formula; space group; system; experiment; functional; remark; result
AsP5Sr8; I-4, tetragonal; neutral missing Sr atom (site 2 of 2), 28-atom supercell, referenced to the pure elements; -; HSE; doubtful: it includes the strain energy of another functional's geometry; formation enthalpy 4.40 eV
Cl6MnNi; P-31m, trigonal; neutral H interstitial, simulation box of 24 atoms; -; HSE; -; "calculated max. energy gap near EF 1.507 eV; calculated E_gap (HOMO-LUMO) 1.507 eV; net magnetic moment of the simulation cell (spin only) 16 μB; highest spin magnetic moment among all atomic sites 3.846 μB"
NiZnGa; P42/mmc; -; -; MACE-MPA-0 (machine-learned potential); -; "single-crystal elastic constant C44 52.07 GPa; Poisson's ratio νH in the Hill approximation 0.296"
AuMg3Pd2Y3; P-62m, hexagonal; -; -; GGA-PBEsol; -; density of states within about 0.2 eV of the Fermi energy 0.809 states/eV per atom
Au15Pt; P-6m2, hexagonal; neutral missing Au atom (site 1 of 5), simulation box of 32 atoms; -; GGA-PBEsol; -; density of states within about 0.4 eV of the Fermi energy 0.317 states/eV per atom
InO3Sb; R-3, rhombohedral; 2D slab, 1L nanosheet; -; rev-vdW-DF2; -; valence band maximum below the vacuum level 5.66 eV
BPt2; P63/mmc, hexagonal; Ni substitutional on Pt, 1/16 substitution; -; AM05; doubtful: it includes the strain energy of another functional's geometry; substitutional energy 0.16 eV
Al5Ga3Sr2; C222, orthorhombic; Zn substitutional on Al (site 2 of 4), 1/15 substitution; -; r²SCAN; -; substitutional energy -0.14 eV
Ca2La2Ru; P2/m, monoclinic; Ni substitutional on Ru, 1/6 substitution; -; HSE; -; density of states within about 0.4 eV of the Fermi energy 0.777 states/eV per atom
Pt5Cu2Ga; Pbam; (100) surface, 13.4 Å film; -; r2SCAN+SOC; -; calculated energy band gap 0.00 eV
AlInN2; P4/mmm, tetragonal; -; -; vdW-DF3-opt2; -; volume per atom 10.9 Å³ per atom
Ag8Al; I4/mmm; -; -; DFT-LDA; -; calculated energy band gap 0.00 eV
SrInAlTe4; P4/nbm; (100) surface, 12.4 Å film; -; HSE12; -; calculated minimum direct energy gap 2.303 eV
Cl5Fr2STa; I4mm, tetragonal; neutral missing Fr atom, simulation box of 36 atoms; -; mTASK; -; "net magnetic moment of the simulation cell (spin only) 1 μB; highest spin magnetic moment among all atomic sites 0.173 μB"
VW8; I4/mmm, tetragonal; (110) surface, 19.9 Å thin film; -; BEEF-vdW; -; electron work function 4.99 eV
O2TeU2; I4/mmm, tetragonal; -; -; PBEsol+U; doubtful; "density of states within about 0.2 eV of the Fermi energy 1.407 states/eV per atom; spin polarization P close to the Fermi level 98.70 %"
AgCo4Ni3; P2/m, monoclinic; neutral missing Ni atom (next to 2 Ag, 7 Co and 3 Ni), simulation box of 32 atoms; -; GGA-PBEsol; -; "density of states within about 0.4 eV of the Fermi energy 1.158 states/eV per atom; spin polarization P close to the Fermi level -69.95 %; net magnetic moment of the simulation cell (spin only) 33.94 μB; highest spin magnetic moment among all atomic sites 1.819 μB"
I5KNa4; Immm, orthorhombic; -; -; HSE; -; "calculated max. energy gap near EF 4.577 eV; calculated E_gap (HOMO-LUMO) 4.577 eV"
NbV2C; Cmcm; -; -; vdW-DF3-opt1; -; calculated energy band gap 0.00 eV
rock-salt AsIn; -; Mn substitutional on In, 1/16 substitution; -; GGA-PBEsol; doubtful; substitutional energy 0.12 eV
Mg5N4Zn; Pmmn, orthorhombic; Si substitutional on N (6-fold site), 1/16 substitution; -; GGA-PBEsol; -; calculated E_gap (HOMO-LUMO) 0.096 eV
FeSi2; Cmce; S substituting for Si (site 2 of 2), 1 in 16; -; vdW-DF2; doubtful: it includes the strain energy of another functional's geometry; substitutional energy 1.49 eV
Al3Ca3Ge2Pd; P-62m, hexagonal; -; -; GGA-PBEsol; -; "density of states within about 0.4 eV of the Fermi energy 0.398 states/eV per atom; G_VRH 49.78 GPa; aggregate Young's modulus Y (VRH) 121.2 GPa; single-crystal elastic constant C11 121.3 GPa; single-crystal elastic constant C12 35.77 GPa; single-crystal elastic constant C13 50.05 GPa"
YZn4Zr; F-43m, cubic; -; -; HSE; -; density of states within about 0.4 eV of the Fermi energy 0.808 states/eV per atom
Mo2TaTi; Cmcm, orthorhombic; (001) surface, 4.5 Å thin film; -; WC; -; density of states within about 0.2 eV of the Fermi energy 1.526 states/eV per atom
N4Sc3Ti; Pm-3m, cubic; -; -; r²SCAN; -; heat of formation -2.14 eV atom⁻¹
RuSiTi; Pnma, orthorhombic; -; -; MS-PBEl; -; density of states within about 0.4 eV of the Fermi energy 0.439 states/eV per atom
Al2CeGe2; P-3m1, trigonal; (11-20) surface, 8.5 Å thin film; -; optB86b-vdW+SOC; -; "density of states within about 0.2 eV of the Fermi energy 1.797 states/eV per atom; highest spin magnetic moment among all atomic sites 0.849 μB; largest orbital moment magnitude on any atom 0.668 μB"
B4CrTa; P6/mmm, hexagonal; -; -; MS-B86bl; -; "density of states within about 0.4 eV of the Fermi energy 0.286 states/eV per atom; spin polarization P close to the Fermi level 21.89 %; highest spin magnetic moment among all atomic sites 2.136 μB"
ReB2-type B2Ru; P63/mmc, hexagonal; -; B2Ru (Pmmn): volume = 8.97 Å³/atom (diffraction); PET-OMAD-S (machine-learned potential); -; volume per atom 8.8 Å³ per atom
RbAg3Se2; P-3m1; Br substituting for Se, 1 in 12; -; r2SCAN+D4; doubtful: it includes the strain energy of another functional's geometry; substitutional energy 0.78 eV
clinoenstatite-type GeMgO3; -; Au substitutional on Mg (site 2 of 2), 25% Au-doped; -; OFR2; -; calculated E_gap (HOMO-LUMO) 0.439 eV